First-principles data

Task: estimate the r²SCAN+rVV10 result for monoclinic BS5Ta4 (space group #12).
Answer: volume per atom 17.3 Å³/atom

Q: What does r²SCAN+rVV10 give for TiRh3Zn2 (space group P-3m1)?
A: The volume per atom is 13.5 Å³/atom.

Q: What does DFT-r2SCAN give for hexagonal AuMg3 (space group #194)?
A: The volume per atom is 20.1 Å³/atom.
In the lab, it shows a volume of 19.72 Å³/atom (diffraction).

Task: estimate the DFT-r2SCAN result for trigonal LuN3Zr2 (space group #164).
Answer: volume per atom 12.4 Å³/atom